Computed values

| Compound | Space group | System | Theory | Remark | Average volume per atom [Å^3/atom] | experiment |
|---|---|---|---|---|---|---|
| Ge2 O6 Sn1 | C2 | (010) plane strained biaxially by +2% | DFT (PBE) | - | 16.1 | - |
| Ga1 In1 N2 | P3m1 | +0.5% axial strain in the [0001] direction | GFN1-xTB (tight binding) | - | 15.0 | - |
| iron palladium | Pm-3m | - | PET-OMat-S (machine-learned potential) | not the ground state | 14.1 | - |
| Sr2PbZrO6 | P4/mmm | - | SevenNet-0 (machine-learned potential) | - | 15.2 | - |
| cubic Ba2BiTaO6 | Fm-3m | - | MACE-MPA-0+D3(BJ) (machine-learned potential) | - | 16.2 | - |
| Co2 Cr2 O8 Sr1 | R-3 | - | PBE+U | - | 12.2 | - |
| body-centered tetragonal zinc oxide | - | at 1.5 GPa | DFT (PBEsol) | - | 12.3 | ZnO (P63mc) at ambient pressure: volume = 11.90 Å³/atom (293 K, diffraction) |
| Al1 In2 N4 Sc1 | R3m | - | PET-OMat-S (machine-learned potential) | - | 11.5 | - |
| Ni1 Pt1 | P3m1 | - | DFT (PBE) | - | 13.6 | - |
| pyrite-type HAlO2 | - | +0.8% axial strain in the [001] direction | SCAN | - | 6.7 | unstrained HAlO2 (Pnma): volume = 7.37 Å³/atom (diffraction) |
| Ba1 O6 Pb1 Sn2 | Pmm2 | at 8 GPa | TPSS | - | 13.4 | - |
| zinc-blende AlP | F-43m | -1% biaxial strain in the (001) plane | DFT (PBEsol) | - | 20.2 | - |